Relaxed structures from a DFT study of Si on O's site in GeO2 (P42/mnm)

They can include metastable forms and reference structures, such as a clean host or a free molecule. Learned potentials proposed many of the starting structures, and made any amorphous part.

A periodic cell (Ge32O63Si, charge +6), relaxed in r2SCAN with forces of up to 0.29 eV/Å left:
96
Lattice="0 8.8233 -5.7402 8.8233 0 -5.7402 -8.8233 0 -5.7402" pbc="T T T"
O 0.884 7.959 -15.673
O -1.452 7.483 -14.354
O 1.37 5.681 -14.279
O 3.068 7.475 -14.341
Ge -0.142 8.658 -14.295
Ge 4.422 8.779 -14.301
O -0.871 5.321 -12.959
Ge -2.265 6.637 -12.871
Ge 2.278 6.63 -12.91
O -3.58 7.918 -12.878
O 0.908 8.005 -12.934
O 5.252 7.958 -12.863
O 0.701 3.376 -12.641
Ge -0.032 4.787 -11.493
O 1.429 5.765 -11.464
O -1.3 7.476 -11.473
Ge -4.4 8.774 -11.452
Si 0.042 2.194 -11.409
O -1.372 3.103 -11.4
Ge -4.381 4.469 -11.427
O -2.993 5.737 -11.427
O -5.804 7.481 -11.447
O 3.053 7.49 -11.448
O 7.412 7.451 -11.434
Ge 4.379 8.8 -11.435
O -0.64 1.012 -10.13
Ge 2.526 2.329 -10.118
O 0.799 3.235 -10.117
O 5.217 3.483 -9.998
O -3.575 3.573 -10
O 3.563 5.232 -10.025
O -5.219 5.305 -10.005
O -0.804 5.301 -9.977
Ge -6.576 6.544 -10.002
Ge 2.251 6.622 -9.998
Ge 6.55 6.551 -10.018
Ge -2.194 6.697 -10.002
O 0.884 7.942 -10.025
O 5.245 7.922 -10.026
O -3.566 7.96 -10.017
Ge -2.379 2.224 -9.949
O -3.005 1.253 -8.557
O -5.779 3.139 -8.588
O -1.364 3.055 -8.609
Ge -0.017 4.378 -8.551
Ge 4.442 4.446 -8.585
Ge 8.777 4.391 -8.62
Ge -4.38 4.461 -8.567
O 1.39 5.648 -8.614
O 5.762 5.731 -8.564
O -3.009 5.772 -8.603
O 3.059 7.45 -8.562
Ge 0.066 8.819 -8.616
Ge 4.418 8.765 -8.591
O 2.966 3.033 -8.547
O 7.452 3.037 -8.538
O -1.35 7.569 -8.539
O -0.737 0.922 -7.208
O 3.513 0.88 -7.17
Ge -6.43 2.169 -7.224
Ge 6.466 2.203 -7.175
O 0.842 3.45 -7.167
O -3.537 3.539 -7.171
Ge -2.215 6.599 -7.168
O 0.866 7.903 -7.189
O -5.209 0.837 -7.149
Ge -2.2 2.208 -7.133
O 5.216 3.535 -7.135
O 3.566 5.243 -7.139
O -5.206 5.312 -7.145
O -0.832 5.268 -7.145
Ge 2.232 6.544 -7.149
Ge 2.322 2.313 -6.979
O -5.696 3.129 -5.821
Ge 0.057 0.016 -5.717
O -7.349 1.308 -5.707
O -3.034 1.298 -5.713
O 1.402 1.35 -5.695
O 5.764 1.332 -5.693
O -1.361 3.061 -5.703
Ge -4.335 4.443 -5.732
Ge -0.022 4.388 -5.702
O -3.03 5.725 -5.729
O 1.325 5.749 -5.7
Ge 0.033 8.454 -5.709
O 3.096 3.135 -5.614
O -0.802 0.874 -4.27
Ge -2.191 2.173 -4.282
O 0.83 3.519 -4.257
O -0.872 5.276 -4.276
O -5.29 0.848 -4.246
O 3.579 0.878 -4.248
Ge 2.213 2.212 -4.241
O -3.034 1.275 -2.841
O 1.371 1.355 -2.798
O -0.674 1.044 -1.153

A periodic cell (Ge32O63Si, charge +5, atomic moments summing to 0.7 μB), relaxed in r2SCAN with forces of up to 0.25 eV/Å left:
96
Lattice="0 8.8233 -5.7402 8.8233 0 -5.7402 -8.8233 0 -5.7402" pbc="T T T"
O 0.882 7.946 -15.688
O -1.417 7.504 -14.357
O 1.374 5.68 -14.28
Ge -0.091 8.706 -14.302
O -0.845 5.317 -12.932
Ge -2.238 6.641 -12.873
Ge 2.273 6.63 -12.907
O -3.569 7.919 -12.882
O 5.256 7.948 -12.864
O 0.907 7.996 -12.927
O 0.71 3.362 -12.671
O 3.088 3.064 -11.451
Ge -0.002 4.765 -11.457
O 1.434 5.777 -11.459
O -1.3 7.487 -11.47
O 3.054 7.5 -11.451
Ge -4.383 8.772 -11.451
Si 0.019 2.202 -11.441
O -1.403 3.097 -11.432
Ge 4.456 4.408 -11.448
Ge -4.393 4.459 -11.434
O -2.993 5.737 -11.43
O -5.801 7.483 -11.446
O 7.415 7.455 -11.434
Ge 4.381 8.803 -11.44
O -0.661 1.032 -10.156
O 0.714 3.344 -10.191
Ge -2.381 2.22 -9.959
Ge 2.422 2.204 -9.978
O 5.258 3.508 -9.996
O -3.589 3.563 -10.001
O -5.226 5.292 -10.004
O -0.824 5.331 -9.972
O 3.588 5.272 -10.023
Ge -6.576 6.544 -10.004
Ge 2.257 6.629 -9.998
Ge 6.559 6.556 -10.015
Ge -2.191 6.686 -10.001
O -3.552 7.939 -10.017
O 0.881 7.943 -10.022
O 5.246 7.922 -10.025
O -3.006 1.256 -8.561
O -5.778 3.131 -8.578
O -1.383 3.066 -8.61
Ge -0.033 4.391 -8.558
Ge 8.784 4.388 -8.609
Ge -4.388 4.452 -8.558
Ge 4.443 4.451 -8.586
O 1.391 5.655 -8.617
O 5.784 5.735 -8.558
O -3.021 5.76 -8.594
O -5.749 7.462 -8.598
O 3.055 7.465 -8.56
Ge -4.39 8.769 -8.567
Ge 4.419 8.77 -8.59
O 7.454 3.042 -8.541
O 3.041 3.119 -8.541
O -1.356 7.567 -8.535
O -0.747 0.922 -7.201
O 3.541 0.875 -7.177
Ge -6.422 2.177 -7.188
Ge 6.454 2.206 -7.183
O -3.564 3.516 -7.155
O 0.831 3.471 -7.179
Ge -2.222 6.593 -7.16
O 0.857 7.891 -7.194
O -5.202 0.837 -7.143
Ge -2.199 2.205 -7.133
Ge 2.293 2.284 -7.052
O 5.231 3.552 -7.132
O -5.23 5.282 -7.128
O -0.836 5.276 -7.143
O 3.59 5.28 -7.134
Ge 2.235 6.547 -7.149
Ge 0.058 0.018 -5.716
O -7.401 1.277 -5.727
O -3.016 1.294 -5.714
O 1.4 1.346 -5.705
O 5.758 1.326 -5.7
O -1.353 3.064 -5.71
O 3.076 3.119 -5.656
Ge -0.015 4.388 -5.704
O -3.038 5.715 -5.725
O 1.333 5.743 -5.703
Ge 0.038 8.466 -5.715
O -5.224 0.824 -4.259
O -0.798 0.881 -4.269
O 3.585 0.881 -4.252
Ge -2.188 2.183 -4.285
Ge 2.216 2.211 -4.253
O 0.834 3.518 -4.256
O -0.861 5.276 -4.273
Ge 0.066 0.006 -2.872
O -3.026 1.273 -2.848
O 1.39 1.348 -2.796
O -0.694 1.039 -1.183

A periodic cell (Ge32O63Si), relaxed in r2SCAN with forces of up to 0.51 eV/Å left:
96
Lattice="0 8.8233 -5.7402 8.8233 0 -5.7402 -8.8233 0 -5.7402" pbc="T T T"
O 1.003 8.042 -15.762
O -1.292 7.432 -14.365
Ge -4.37 8.817 -14.358
O 1.344 5.766 -14.331
O 0.827 3.539 -12.918
O -0.859 5.256 -12.905
Ge -2.168 6.599 -12.915
Ge 2.217 6.624 -12.903
O -3.502 7.921 -12.913
O 0.863 7.944 -12.894
O 5.304 7.969 -12.919
O -1.342 3.018 -11.481
O 3.061 3.085 -11.481
Ge 0.025 4.403 -11.481
Ge -4.433 4.459 -11.481
O -3.054 5.744 -11.482
O 1.364 5.751 -11.481
O -1.321 7.46 -11.481
O 3.084 7.48 -11.481
O 7.424 7.467 -11.481
O -5.919 7.735 -11.482
Ge 4.415 8.817 -11.482
Ge 2.175 2.122 -10.051
O -3.597 3.581 -10.057
O 5.28 3.576 -10.053
O -5.267 5.323 -10.052
O -0.86 5.257 -10.058
Ge 2.218 6.624 -10.059
O 0.864 7.945 -10.068
Ge -2.279 2.298 -9.992
O 0.826 3.541 -10.043
O 3.556 5.289 -10.048
Ge -6.621 6.608 -9.999
Ge -2.169 6.599 -10.047
Ge 6.601 6.576 -10.033
O -3.503 7.922 -10.05
O 5.304 7.969 -10.044
O -1.07 0.879 -9.807
Ge 0.025 0.001 -8.572
O -3.129 1.433 -8.58
O 5.693 1.433 -8.643
O -5.772 3.059 -8.605
O -1.375 3.134 -8.587
O 3.05 3.059 -8.618
O 7.448 3.134 -8.635
Ge -8.814 4.415 -8.61
Ge -4.441 4.407 -8.586
Ge 0.009 4.417 -8.612
Ge 4.382 4.406 -8.636
O -3.063 5.739 -8.621
O 5.761 5.739 -8.601
O 1.345 5.766 -8.631
O -1.292 7.433 -8.598
O -5.716 7.465 -8.586
O 3.107 7.465 -8.637
Ge -4.371 8.818 -8.606
O 1.319 1.336 -8.482
O -5.119 0.837 -7.19
O -0.886 0.844 -7.157
O 3.595 0.873 -7.162
Ge -6.644 2.12 -7.17
Ge -2.187 2.234 -7.172
Ge 2.216 2.213 -7.164
Ge 6.544 2.297 -7.23
O -3.543 3.576 -7.169
O 0.877 3.59 -7.17
O 5.226 3.58 -7.166
O -5.268 5.288 -7.175
O -0.833 5.299 -7.165
O 3.556 5.322 -7.171
Ge -2.223 6.576 -7.189
Ge 2.203 6.607 -7.224
O 1.002 8.041 -7.2
Ge -4.259 0.035 -5.742
Ge 0.002 0.014 -5.741
Si -7.345 0.312 -5.742
Ge 8.132 0.319 -5.741
O 5.856 1.297 -5.741
O -3.007 1.379 -5.741
O 1.355 1.356 -5.741
O -1.323 3.09 -5.741
O 3.069 3.097 -5.741
Ge -4.444 4.383 -5.741
Ge 0.02 4.431 -5.741
O -3.078 5.745 -5.741
O 1.384 5.798 -5.741
O -5.122 0.836 -4.294
O -0.885 0.844 -4.325
O 3.595 0.873 -4.321
Ge -2.187 2.234 -4.311
Ge 2.216 2.212 -4.318
O 0.877 3.589 -4.311
O -0.833 5.297 -4.317
O 1.32 1.337 -2.998
Ge 0.025 0.001 -2.909
O -1.071 0.878 -1.675

A periodic cell (Ge32O63Si, charge +4), relaxed in r2SCAN with forces of up to 0.28 eV/Å left:
96
Lattice="0 8.8233 -5.7402 8.8233 0 -5.7402 -8.8233 0 -5.7402" pbc="T T T"
O 0.932 7.921 -15.795
Ge 0.01 4.455 -14.359
O -1.362 7.514 -14.402
O 3.109 7.5 -14.315
O 0.848 3.558 -12.899
O -0.849 5.301 -12.922
Ge -2.198 6.664 -12.913
Ge 2.223 6.652 -12.907
O -3.558 7.984 -12.93
O 0.858 7.973 -12.934
O 5.242 7.997 -12.911
Si 0.004 1.581 -11.48
O -1.157 2.946 -11.481
O 3.03 3.045 -11.481
Ge -4.378 4.413 -11.481
Ge 4.398 4.406 -11.481
Ge 0.055 4.564 -11.481
O -3.046 5.78 -11.481
O 1.383 5.799 -11.481
O -5.698 7.435 -11.481
O -1.339 7.506 -11.481
O 3.065 7.51 -11.481
O 7.293 7.558 -11.481
O -0.774 0.976 -10.102
O 5.256 3.534 -10.053
O -3.52 3.576 -10.056
O 0.847 3.558 -10.063
Ge 2.223 6.651 -10.055
O 5.242 7.997 -10.05
Ge -2.281 2.227 -9.992
Ge 2.258 2.251 -10
O -5.235 5.241 -10.044
O -0.849 5.301 -10.04
O 3.56 5.274 -10.047
Ge -6.43 6.604 -9.973
Ge 6.473 6.618 -10.014
Ge -2.198 6.664 -10.049
O -3.558 7.984 -10.032
O 0.858 7.973 -10.028
Ge -4.419 0.033 -8.612
Ge 0.007 0.009 -8.628
Ge 4.405 0.034 -8.61
O -3.062 1.34 -8.598
O 1.356 1.346 -8.629
O -5.747 3.081 -8.634
O -1.366 3.119 -8.592
O 3.075 3.081 -8.588
O 7.457 3.119 -8.63
Ge -4.397 4.4 -8.591
Ge 4.426 4.4 -8.63
Ge 0.01 4.454 -8.603
O -3.057 5.745 -8.635
O 5.766 5.745 -8.587
O -7.427 5.76 -8.61
O 1.398 5.758 -8.612
O -1.363 7.515 -8.56
O 3.109 7.5 -8.647
O -0.848 0.878 -7.195
O 3.563 0.899 -7.179
Ge -2.207 2.194 -7.174
Ge 2.212 2.21 -7.165
Ge 6.542 2.227 -7.229
Ge -6.564 2.253 -7.223
O -3.567 3.535 -7.168
O 0.851 3.565 -7.184
O 5.303 3.575 -7.166
O 3.588 5.24 -7.178
O -5.265 5.274 -7.175
Ge -2.351 6.618 -7.207
Ge 2.393 6.603 -7.249
O 0.93 7.918 -7.168
O -5.318 0.848 -7.147
O -0.783 5.409 -7.098
Ge -4.383 0.009 -5.741
Ge 0.01 0.016 -5.741
Ge 4.389 0.036 -5.741
O -3.059 1.343 -5.741
O 1.341 1.369 -5.741
O 5.777 1.386 -5.741
O -1.386 3.067 -5.741
O 3.06 3.096 -5.741
Ge -0.038 4.269 -5.741
O -3.088 5.736 -5.741
O 1.347 5.803 -5.74
Ge 0.151 7.184 -5.74
O -0.784 5.409 -4.384
O -5.317 0.847 -4.335
O -0.847 0.878 -4.286
O 3.563 0.899 -4.303
Ge -2.207 2.194 -4.308
Ge 2.212 2.21 -4.317
O 0.851 3.565 -4.298
Ge 0.007 0.008 -2.853
O -3.061 1.34 -2.883
O 1.357 1.346 -2.852
O -0.773 0.976 -1.378

A periodic cell (Ge78O155Si, charge +4), relaxed in r2SCAN:
234
Lattice="0 13.235 2.8701 -13.235 0 2.8701 8.8233 4.4117 11.4803" pbc="T T T"
O -5.286 0.88 1.442
O -0.792 0.948 1.366
O -0.886 5.265 1.426
Ge -2.332 2.211 1.49
O 1.345 1.334 2.837
O -3.082 1.317 2.887
O -7.481 1.366 2.871
O -5.76 3.074 2.868
O -1.378 3.065 2.856
Ge -4.427 4.42 2.883
Ge -0.025 4.417 2.879
O -7.473 5.753 2.868
O -3.081 5.751 2.867
O 1.335 5.772 2.855
O -1.41 7.457 2.865
Ge -0.063 8.658 2.87
Ge 0.154 11.582 2.872
O -0.793 9.804 4.225
O -9.73 0.835 4.278
Ge -10.976 2.24 4.341
Ge -6.611 2.219 4.31
Ge -2.21 2.207 4.32
Ge 2.198 2.206 4.315
O -7.981 3.544 4.298
O -3.559 3.549 4.303
O -12.394 3.552 4.285
O 0.844 3.55 4.288
O -9.686 5.255 4.305
O -5.268 5.266 4.319
O -0.872 5.28 4.3
Ge -10.984 6.627 4.317
Ge -6.61 6.592 4.312
Ge -2.249 6.598 4.322
Ge 2.222 6.591 4.31
O -7.945 7.938 4.294
O -3.575 7.959 4.306
O 0.855 7.972 4.298
O -9.638 9.629 4.316
O -5.283 9.678 4.315
Ge -6.628 11.02 4.307
Ge -2.37 11.004 4.338
O 0.93 12.32 4.297
O -3.615 12.383 4.301
O -7.485 1.368 5.736
O -5.764 3.068 5.747
O -1.348 3.068 5.734
O 3.052 3.068 5.739
Ge -8.802 4.413 5.747
Ge -0.006 4.417 5.738
O -7.472 5.747 5.745
O 1.339 5.766 5.731
O -5.768 7.458 5.747
O -1.362 7.519 5.709
O 3.062 7.477 5.736
Ge -8.75 8.766 5.745
Ge 0.016 8.845 5.737
O -11.882 10.211 5.74
O -7.483 10.169 5.746
O 1.401 10.164 5.724
O -10.114 11.849 5.74
O -5.786 11.887 5.744
O -1.381 11.915 5.674
Ge -8.783 13.249 5.742
Ge -0.006 13.231 5.711
O -10.171 3.072 5.754
Ge -4.411 4.397 5.755
O -3.069 5.755 5.754
O -10.161 7.48 5.751
Ge -4.445 8.792 5.752
O -3.079 10.144 5.768
Ge -4.463 13.228 5.757
O -0.845 9.719 7.147
O 0.844 12.369 7.139
O -0.862 14.094 7.136
Ge -6.613 2.209 7.186
Ge -2.205 2.207 7.169
O -7.965 3.547 7.182
O -3.552 3.546 7.186
O 5.259 3.547 7.189
O 0.85 3.561 7.167
O -9.677 5.263 7.172
O -5.262 5.258 7.191
O -0.861 5.289 7.165
O 3.542 5.275 7.165
Ge -6.599 6.587 7.188
Ge -2.203 6.633 7.17
Ge 2.198 6.627 7.172
O -7.94 7.935 7.194
O -3.561 7.958 7.179
O 0.85 7.977 7.166
O -9.636 9.63 7.168
O -5.281 9.672 7.181
O 3.559 9.682 7.167
Ge -6.616 11.019 7.189
Ge -2.207 11.047 7.18
Ge 2.203 11.028 7.196
O -7.97 12.386 7.185
O -3.568 12.371 7.168
O -5.285 14.096 7.186
Ge -10.818 11.002 7.255
O -5.753 3.075 8.625
O -1.349 3.073 8.603
O 3.046 3.061 8.606
Ge -8.824 4.402 8.613
Ge -4.398 4.407 8.629
Ge -0.005 4.424 8.599
Ge 4.357 4.407 8.596
O -7.468 5.742 8.622
O 5.752 5.721 8.599
O -3.063 5.757 8.614
O 1.339 5.776 8.604
O -5.749 7.464 8.62
O -1.36 7.496 8.601
O 3.068 7.487 8.608
Ge -8.793 8.787 8.633
Ge -4.412 8.823 8.614
Ge -0.011 8.834 8.601
Ge 4.402 8.847 8.605
O -7.484 10.17 8.619
O -3.063 10.167 8.606
O 1.338 10.175 8.607
O -5.763 11.887 8.615
O -1.357 11.899 8.6
O 3.057 11.897 8.609
Ge -4.415 13.234 8.618
Ge -0.01 13.237 8.59
Ge 4.408 13.25 8.612
Ge -8.792 13.263 8.626
O -3.066 14.577 8.608
O 1.332 14.582 8.595
O -10.122 11.906 8.657
O 0.867 3.576 10.032
O -0.862 5.286 10.043
O 3.537 5.294 10.04
Ge -6.605 6.608 10.039
Ge -2.213 6.62 10.028
Ge 2.187 6.644 10.034
Ge 6.494 6.624 9.993
O 0.846 7.978 10.038
O -5.276 9.683 10.05
O -0.868 9.693 10.038
O 3.541 9.694 10.035
Ge -2.22 11.03 10.041
Ge 2.187 11.043 10.038
O 0.849 12.382 10.028
O 5.255 12.385 10.049
O -9.685 14.107 10.041
O -0.863 14.098 10.028
O 3.535 14.097 10.04
Ge 2.187 15.443 10.038
O -3.554 3.543 10.082
O -5.258 5.266 10.084
O -7.957 7.951 10.069
O -3.564 7.956 10.062
O 5.271 7.993 10.067
Ge -6.62 11.038 10.052
O -7.951 12.397 10.058
O -3.56 12.374 10.05
O -5.274 14.097 10.052
Ge -4.41 4.406 11.512
Ge 0.026 4.442 11.461
Ge 4.338 4.424 11.48
O -3.061 5.745 11.513
O 1.337 5.784 11.485
O 5.746 5.771 11.481
O 7.648 7.322 11.483
O -5.779 7.473 11.501
O -1.347 7.488 11.459
O 3.054 7.489 11.477
Ge -4.429 8.835 11.475
Ge 0.001 8.848 11.469
Ge 4.364 8.856 11.476
O -7.472 10.177 11.488
O -3.071 10.169 11.497
O 1.344 10.169 11.475
O 5.747 10.176 11.466
O -5.755 11.895 11.495
O -1.347 11.893 11.465
O 3.05 11.879 11.476
O 7.47 11.921 11.509
Ge -4.413 13.242 11.484
Ge -0.004 13.244 11.46
Ge 4.365 13.223 11.472
O -7.47 14.589 11.491
O -3.065 14.582 11.476
O 1.334 14.586 11.472
O 5.747 14.557 11.456
O -0.905 5.248 12.941
Ge 2.196 6.643 12.915
Ge -2.147 6.657 12.873
O -3.569 7.957 12.943
O 0.834 7.964 12.913
O 5.27 7.995 12.893
O -5.289 9.679 12.933
O -0.872 9.677 12.919
O 3.545 9.688 12.923
Ge 2.192 11.025 12.908
Ge 6.558 11.027 12.899
Ge -6.634 11.067 12.917
Ge -2.185 11.062 12.898
O -3.552 12.388 12.925
O 0.86 12.368 12.893
O 5.243 12.38 12.911
O -5.252 14.127 12.941
O -0.852 14.087 12.91
O 3.535 14.096 12.912
Ge -2.198 15.434 12.887
Ge 2.182 15.441 12.907
Ge 6.453 15.418 12.884
Ge -6.613 15.461 12.914
O 5.209 16.796 12.922
O -5.197 5.358 12.99
O 8.032 14.213 12.992
O -1.376 7.454 14.35
Ge 0.021 8.847 14.347
O 3.047 11.871 14.349
Ge 0.032 13.21 14.325
O -1.294 16.313 14.302
Si -4.422 5.982 14.354
Ge -4.358 8.974 14.353
O -3.033 10.219 14.355
O -1.333 11.896 14.352
Ge 4.356 13.204 14.352
Ge -4.39 13.264 14.351
O 5.707 14.547 14.351
O -3.006 14.576 14.364
O 1.336 14.581 14.35
O -5.786 16.326 14.419
O 3.035 16.3 14.351
O 7.283 16.355 14.351
Ge -1.994 15.415 15.706
O -3.55 12.388 15.789
O -3.479 16.73 15.795
O 0.85 16.8 15.777

A periodic cell (Ge78O155Si, charge +6), relaxed in r2SCAN:
234
Lattice="0 13.235 2.8701 -13.235 0 2.8701 8.8233 4.4117 11.4803" pbc="T T T"
O -0.649 1.013 1.315
O -5.257 0.868 1.443
Ge -2.42 2.251 1.493
O -0.835 5.261 1.453
O -1.39 3.066 2.83
O -11.754 1.328 2.861
O -7.493 1.343 2.87
O -3.04 1.278 2.885
O -5.788 3.079 2.869
Ge -4.46 4.445 2.881
Ge -0.029 4.394 2.893
O -3.061 5.745 2.853
O -7.438 5.786 2.87
O -1.357 7.461 2.855
Ge -0.013 8.807 2.862
O -1.436 11.838 2.888
Ge -0.007 12.859 2.868
Ge -10.7 2.338 4.188
O -12.438 3.224 4.209
O -9.712 0.839 4.312
Ge -6.611 2.193 4.303
Ge -2.23 2.223 4.314
O -8.025 3.519 4.304
O -3.575 3.542 4.283
O 0.835 3.456 4.26
O -9.683 5.24 4.301
O -0.852 5.247 4.297
O -5.272 5.285 4.315
Ge -6.589 6.646 4.304
Ge -2.222 6.615 4.298
Ge 2.196 6.591 4.309
Ge -10.981 6.653 4.327
O -7.958 7.947 4.301
O 0.854 7.947 4.284
O -3.562 7.957 4.292
O -9.667 9.642 4.32
O -5.269 9.674 4.31
O -0.874 9.679 4.294
Ge -2.317 10.92 4.301
Ge -6.618 10.991 4.312
O -3.58 12.347 4.3
O 0.897 12.405 4.367
Ge 2.314 2.319 4.46
O -5.779 3.072 5.732
O -1.347 3.054 5.725
Ge -4.41 4.404 5.739
Ge -8.742 4.484 5.745
O -11.869 5.674 5.697
O -3.061 5.742 5.726
O 1.351 5.718 5.726
O -7.442 5.775 5.737
O -5.754 7.476 5.746
O -1.351 7.465 5.721
O 3.064 7.45 5.734
Ge -8.783 8.79 5.746
Ge -4.425 8.792 5.742
Ge -0.007 8.803 5.727
O -11.918 10.212 5.743
O 1.339 10.177 5.722
O -10.183 11.891 5.741
O -5.786 11.87 5.746
O -1.449 11.862 5.69
Ge -0.155 13.06 5.75
Ge -8.766 13.17 5.727
Ge -4.456 13.185 5.747
O -10.273 3.029 5.761
O 3.095 3.125 5.829
Ge -0.019 4.405 5.752
O -10.159 7.451 5.762
O -3.093 10.132 5.761
O -7.479 10.153 5.751
O -0.863 9.693 7.149
O 0.899 12.451 7.111
O -0.772 14.157 7.082
Ge -6.612 2.201 7.169
O -7.992 3.539 7.168
O -3.556 3.535 7.163
O 0.847 3.548 7.172
O 5.287 3.564 7.189
O -9.684 5.242 7.167
O -5.26 5.267 7.176
O -0.865 5.269 7.17
O 3.579 5.291 7.189
Ge -6.583 6.618 7.186
Ge -2.209 6.613 7.157
Ge 2.203 6.61 7.174
O -7.945 7.936 7.186
O -3.559 7.947 7.177
O 0.854 7.961 7.159
O -9.661 9.635 7.17
O -5.272 9.666 7.18
O 3.549 9.667 7.151
Ge -10.954 10.953 7.179
Ge -6.612 10.995 7.188
Ge -2.249 10.987 7.198
Ge 2.226 11.012 7.154
O -3.573 12.345 7.174
O -7.97 12.365 7.181
O -5.266 14.089 7.172
O -5.762 3.076 8.608
O -1.347 3.059 8.603
O 3.053 3.064 8.631
Ge -4.399 4.403 8.596
Ge -0.013 4.418 8.605
Ge 4.387 4.387 8.617
Ge -8.778 4.451 8.63
O -3.061 5.749 8.602
O 5.798 5.704 8.62
O -7.442 5.753 8.615
O 1.347 5.753 8.606
O -5.747 7.467 8.629
O -1.357 7.487 8.591
O 3.06 7.481 8.609
Ge -8.806 8.782 8.615
Ge -4.418 8.808 8.601
Ge 0 8.83 8.588
Ge 4.38 8.839 8.593
O -3.069 10.144 8.63
O -7.492 10.165 8.618
O 1.332 10.202 8.576
O -10.155 11.882 8.593
O -5.78 11.889 8.612
O -1.352 11.906 8.568
O 3.051 11.913 8.579
Ge -8.796 13.215 8.617
Ge -4.416 13.221 8.612
Ge 0.005 13.251 8.593
Ge 4.386 13.262 8.606
O -3.036 14.549 8.593
O -7.495 14.583 8.604
O 1.361 14.61 8.603
O -3.534 3.541 10.033
O 0.857 3.542 10.026
Ge -2.199 6.619 10.002
Ge 2.196 6.622 10.037
Ge 6.437 6.643 10.023
O 0.854 7.976 10.028
O -5.291 9.678 10.031
O -0.853 9.703 10.024
O 3.537 9.714 10.019
Ge -6.634 11.039 10.042
Ge -2.209 11.022 10.036
Ge 2.192 11.06 10.014
O -3.566 12.347 10.049
O 0.855 12.398 10.016
O 5.235 12.411 10.044
O -9.757 14.112 9.999
O -5.262 14.098 10.038
O -0.848 14.106 10.018
O 3.531 14.12 10.033
Ge -2.21 15.432 10.044
O -5.235 5.282 10.072
O -0.86 5.273 10.056
O 3.574 5.286 10.052
Ge -6.601 6.611 10.052
O -7.955 7.945 10.069
O -3.58 7.937 10.066
O 5.234 8 10.062
O -7.988 12.399 10.058
Ge 2.182 15.451 10.095
Ge -4.349 4.391 11.437
O -1.363 7.535 11.439
Ge -4.463 8.834 11.427
Ge 0.037 8.872 11.45
O -1.353 11.9 11.443
O 5.753 14.59 11.449
Ge 0.037 4.375 11.454
Ge 4.359 4.372 11.485
O 5.766 5.746 11.5
O -3.049 5.777 11.502
O 1.352 5.751 11.476
O -5.765 7.453 11.54
O 3.055 7.487 11.472
O 7.442 7.51 11.538
Ge 4.333 8.881 11.472
O -3.05 10.101 11.523
O -7.497 10.18 11.475
O 1.361 10.197 11.456
O 5.767 10.161 11.473
O -5.786 11.907 11.476
O 3.054 11.912 11.454
Ge -4.415 13.236 11.477
Ge -0.002 13.247 11.462
Ge 4.369 13.264 11.47
O -7.496 14.599 11.469
O -3.058 14.566 11.476
O 1.337 14.577 11.491
Ge -2.01 6.576 12.811
O -5.308 9.72 12.842
O -0.805 5.232 12.911
Ge 2.2 6.62 12.906
O 0.871 7.985 12.888
O 5.197 8.001 12.907
O -0.818 9.726 12.896
O 3.534 9.721 12.916
Ge -6.696 11.099 12.895
Ge -2.15 11.075 12.885
Ge 2.204 11.071 12.889
Ge 6.548 11.084 12.912
O -3.559 12.353 12.913
O 0.846 12.371 12.896
O 5.241 12.397 12.892
O -5.269 14.103 12.922
O -0.858 14.077 12.91
O 3.54 14.104 12.912
O 7.959 14.093 12.908
Ge -2.186 15.42 12.904
Ge 2.191 15.431 12.928
Ge 6.567 15.4 12.881
Ge -6.611 15.46 12.904
O 5.264 16.782 12.929
O -5.086 5.459 13.184
O -3.718 7.797 13.174
O -1.275 7.552 14.22
Ge 0.091 8.907 14.319
Ge -4.439 9.212 14.292
O -2.969 10.173 14.348
O -5.74 11.846 14.345
O 3.059 11.901 14.337
Ge -4.403 13.239 14.344
Ge 0.018 13.23 14.341
Ge 4.378 13.222 14.346
O 5.727 14.545 14.319
O -3.05 14.569 14.348
Si -4.37 6.61 14.394
O -1.329 11.891 14.353
O 1.343 14.565 14.354
O -1.34 16.289 14.351
O 3.039 16.287 14.358
O -5.757 16.359 14.398
O -3.548 12.362 15.785
Ge -2.144 15.375 15.772
O -3.531 16.763 15.754
O 0.867 16.752 15.773
